formula; symmetry; theory; result; lab value
V2CuTe2O10; P-1, No. 2; r²SCAN+U; V/N 11.9 Å^3/atom; -
C10H11FINO2; P-1, No. 2; r²SCAN+rVV10; "convex hull distance ΔE_hull 256 meV/atom; cohesive energy E_c 4.72 eV atom⁻¹; calculated density 2.05 g/cm³; formation enthalpy with spin-orbit coupling -0.269 eV atom⁻¹"; -
Mo-Co-Ir compound MoCoIr2; Amm2, No. 38; DFT-r2SCAN; "mean net atomic charge of Mo from Bader analysis 1.07 e; mean net atomic charge of Co from Bader analysis 0.19 e; mean net atomic charge of Ir from Bader analysis -0.63 e"; -
rubidium barium chromium oxide Rb2BaCr2O8; R-3m, No. 166; DFT-r2SCAN; "bulk-to-shear modulus ratio 2.29; compressional wave velocity 3.92 km/s; shear wave velocity 2.06 km/s; average speed of sound 2.30 km/s; θ_Debye 269 K; κ_min 0.69 W m-1 K-1"; -
Li-Rh-Al compound Li2RhAl; F-43m, No. 216; DFT-r2SCAN; V/N 13.2 Å^3/atom; volume 13.57 Å³/atom (diffraction)
RbK3Se2O6; P-3, No. 147; DFT-r2SCAN; V/N 19.9 Å^3/atom; -
BaRh(PO4)2; C2/m; DFT-r2SCAN; "Ba 5d PDOS at E_F (states/eV/Ba atom) 0.017; Rh 4d PDOS at E_F (states/eV/Rh atom) 1.38; P 3p PDOS at E_F (states/eV/P atom) 0.010; O 2p PDOS at E_F (states/eV/O atom) 0.15"; -
yttrium palladium tin germanide Y2Pd4SnGe3; P-4m2, No. 115; DFT-r2SCAN; "Sn 5p PDOS per atom integrated over occupied states 2.7; band center ε_5p − E_F of occupied Sn states -3.70 eV; Ge 4s PDOS per atom integrated over occupied states 1.4; band center ε_4s − E_F of occupied Ge states -9.06 eV; Ge 4p PDOS per atom integrated over occupied states 2.9; band center ε_4p − E_F of occupied Ge states -3.40 eV"; -
Au-Bi compound Au11Bi3; Immm, No. 71; DFT-r2SCAN; "unscreened Drude plasma energy 4.19 eV; smallest principal value of unscreened ħω_p 3.68 eV; ħω of the lowest plasmon 10.37 eV; plasmonic figure of merit −ε′/ε″ at 633 nm 0.59; solar absorptivity of the opaque material 30 %; visible transmittance T_vis at a film thickness of 10 nm 19 %"; -
Sc4CoNi2Zn; R-3m; DFT-r2SCAN; "Zn 3d PDOS per atom integrated over occupied states 9.9; band center ε_3d − E_F of occupied Zn states -7.48 eV"; -
cadmium gallium tungsten oxide CdGaWO5; C2/c, No. 15; r²SCAN+U; electron effective mass 0.46 m_0; -
Y-Ru-Ga compound YRuGa; Pnma, No. 62; DFT-r2SCAN; "interband contribution to ε_2 at 3 eV 14; interband contribution to ε_2 at 5 eV 7.3"; -
cesium thallium oxide Cs2Tl12O7; P-3, No. 147; r²SCAN+rVV10; "mean net atomic charge of Cs from Bader analysis 0.77 e; mean net atomic charge of Tl from Bader analysis 0.57 e; mean net atomic charge of O from Bader analysis -1.20 e"; -
Ir-Pd-In compound IrPd2In4; I4/mmm, No. 139; DFT-r2SCAN; "lightness (L*) 72; redness (a*) 0.00; b* (CIELAB color) -2; C* (CIELAB color) 2"; -
Ca-Pt-Al compound CaPtAl; Pnma, No. 62; DFT-r2SCAN; N(E_F) 0.42 per eV per atom; -
La6AgGa2; Immm; DFT-r2SCAN; "La 5d PDOS at E_F (states/eV/La atom) 0.93; La 4f PDOS at E_F (states/eV/La atom) 0.092; Ag 4d PDOS at E_F (states/eV/Ag atom) 0.077; Ga 4s PDOS at E_F (states/eV/Ga atom) 0.020; Ga 4p PDOS at E_F (states/eV/Ga atom) 0.46"; -